Q: What does GGA-PBEsol give for C49 ZrSi₂?
A: The orientation-averaged shear modulus G is 103 GPa, the polycrystalline Young's modulus E is 246 GPa, the aggregate Poisson's ratio is 0.198, the elastic stiffness coefficient c11 is 252 GPa, the elastic stiffness coefficient c12 is 83.5 GPa and the elastic stiffness coefficient c13 is 98.0 GPa.
When it is measured, the Young's modulus is 234.8 GPa (ceramic, 293 K, hot pressed, grain size 20-30 um) and the Poisson's ratio is 0.22.

Task: estimate the HSEsol result for rhombohedral B4C (R-3m).
Answer: orientation-averaged shear modulus G 188 GPa, polycrystalline Young's modulus E 449 GPa, aggregate Poisson's ratio 0.193, elastic stiffness coefficient c11 535 GPa, elastic stiffness coefficient c12 126 GPa and elastic stiffness coefficient c13 79.2 GPa
In experiments on it, the shear modulus is 200 GPa (ceramic, average over several tests, plate impact tests), the Young's modulus is 441 GPa (ceramic, hot pressed) and the Poisson's ratio is 0.17 (ceramic, hot pressed).

Task: estimate the optB88-vdW result for α-ZrW₂O₈.
Answer: orientation-averaged shear modulus G 29.7 GPa, polycrystalline Young's modulus E 80.7 GPa, aggregate Poisson's ratio 0.356, elastic stiffness coefficient c11 145 GPa, elastic stiffness coefficient c12 67.9 GPa and elastic stiffness coefficient c13 67.9 GPa
Experimentally, it has a C11 of 161.8 GPa (0 K, resonant ultrasound) and a C12 of 75.5 GPa (0 K, resonant ultrasound).

Task: estimate the revPBE+D3 result for tetragonal LiYF₄ (I4₁/a).
Answer: orientation-averaged shear modulus G 32.1 GPa, polycrystalline Young's modulus E 84.8 GPa, aggregate Poisson's ratio 0.320, elastic stiffness coefficient c11 118 GPa, elastic stiffness coefficient c12 50.3 GPa and elastic stiffness coefficient c13 56.4 GPa
Experiment gives it a shear modulus of 35 GPa (Voigt average of ultrasonic elastic constants), a Young's modulus of 75 GPa (tetragonal, single crystal, 300 K), a Poisson's ratio of 0.32, a C11 of 121 GPa (single crystal), a C12 of 60.9 GPa (tetragonal, single crystal, 298 K) and a C13 of 52.6 GPa (tetragonal, single crystal, 298 K).

Q: What does PBE+D3 give for tetragonal CdSiP₂ (I4̄2d)?
A: The orientation-averaged shear modulus G is 39.4 GPa, the polycrystalline Young's modulus E is 102 GPa, the aggregate Poisson's ratio is 0.293, the elastic stiffness coefficient c11 is 123 GPa, the elastic stiffness coefficient c12 is 60.4 GPa and the elastic stiffness coefficient c13 is 67.2 GPa.

Task: estimate the GGA-PBEsol result for chalcopyrite ZnSiP₂.
Answer: orientation-averaged shear modulus G 55.4 GPa, polycrystalline Young's modulus E 139 GPa, aggregate Poisson's ratio 0.251, elastic stiffness coefficient c11 144 GPa, elastic stiffness coefficient c12 64.4 GPa and elastic stiffness coefficient c13 68.7 GPa

Task: estimate the rev-vdW-DF2 result for tetragonal BiCuOSe (P4/nmm).
Answer: orientation-averaged shear modulus G 32.6 GPa, polycrystalline Young's modulus E 86.3 GPa, aggregate Poisson's ratio 0.323, elastic stiffness coefficient c11 144 GPa, elastic stiffness coefficient c12 63.7 GPa and elastic stiffness coefficient c13 59.3 GPa
In experiments on BiCuOSe (P4/nmm), the Young's modulus is 78.8 GPa (polycrystal, 298 K, ultrasonic pulse echo) and the Poisson's ratio is 0.25.

Q: What does rVV10 give for alpha-Al2O3 (R-3c)?
A: The orientation-averaged shear modulus G is 143 GPa, the polycrystalline Young's modulus E is 356 GPa, the aggregate Poisson's ratio is 0.241, the elastic stiffness coefficient c11 is 446 GPa, the elastic stiffness coefficient c12 is 148 GPa and the elastic stiffness coefficient c13 is 106 GPa.
In the lab, it shows a shear modulus of 159 GPa (ceramic, 99.9% pure, sintered, sonic), a Young's modulus of 390 GPa (99.5% Al2O3 ceramic), a Poisson's ratio of 0.23 (99% Al2O3 ceramic), a C11 of 496 GPa (α, single crystal), a C12 of 163 GPa (corundum, single crystal, adiabatic) and a C13 of 110.9 GPa (single crystal, 300 K).

Task: estimate the r2SCANh result for rocksalt MgS.
Answer: orientation-averaged shear modulus G 58.1 GPa, polycrystalline Young's modulus E 140 GPa, aggregate Poisson's ratio 0.210, elastic stiffness coefficient c11 153 GPa, elastic stiffness coefficient c12 44.6 GPa and elastic stiffness coefficient c13 44.6 GPa

Task: estimate the vdW-DF2 result for rock-salt AgBr (Fm-3m).
Answer: orientation-averaged shear modulus G 8.71 GPa, polycrystalline Young's modulus E 24.1 GPa, aggregate Poisson's ratio 0.384, elastic stiffness coefficient c11 48.9 GPa, elastic stiffness coefficient c12 27.3 GPa and elastic stiffness coefficient c13 27.3 GPa
When it is measured, the shear modulus is 8.8 GPa, the Young's modulus is 25.3 GPa, the Poisson's ratio is 0.399, the C11 is 56.3 GPa (cubic, single crystal, 298 K) and the C12 is 33 GPa (rock-salt, single crystal, 300 K).

Task: estimate the LAK result for V₂AlC MAX phase (P6₃/mmc).
Answer: orientation-averaged shear modulus G 138 GPa, polycrystalline Young's modulus E 332 GPa, aggregate Poisson's ratio 0.204, elastic stiffness coefficient c11 353 GPa, elastic stiffness coefficient c12 94.3 GPa and elastic stiffness coefficient c13 110 GPa
As measured, V2AlC (P63/mmc) has a shear modulus of 116 GPa, a Young's modulus of 235 GPa and a Poisson's ratio of 0.2 (211 MAX phase).

Task: estimate the r²SCAN result for SrGeO3 (Pm-3m).
Answer: orientation-averaged shear modulus G 136 GPa, polycrystalline Young's modulus E 331 GPa, aggregate Poisson's ratio 0.214, elastic stiffness coefficient c11 332 GPa, elastic stiffness coefficient c12 124 GPa and elastic stiffness coefficient c13 124 GPa